- Tl2AgGaF6 (Fm-3m): r²SCAN+rVV10 ΔH_f -2.25 eV per atom
- fluorite calcium fluoride: DFT (PBE) mean atomic volume 13.9 Å3/atom; vs experimental value: volume 13.58 Å³/atom (diffraction)
- CaPdPo (F-43m): r2SCAN meta-GGA magnetic moment 0.00 μB per atom
- Y2Co15Al2 (R-3m): r2SCAN meta-GGA ΔH_f -0.13 eV per atom
- Rb3Li3Sb2 (R-3m): HSE06 hybrid DFT calculated smallest valence-to-conduction band separation at the same k-point 1.84 eV
- NaFeF6 (P42nm): r²SCAN+U volumetric mass density 2.78 g/cm³, ΔE vs. competing phases 13 meV/atom
- Mg2TiNb8O16 (P2): r²SCANh mean atomic volume 11.2 Å3/atom
- cubic perovskite cesium germanium chloride: r²SCAN+rVV10 ΔH_f -1.58 eV per atom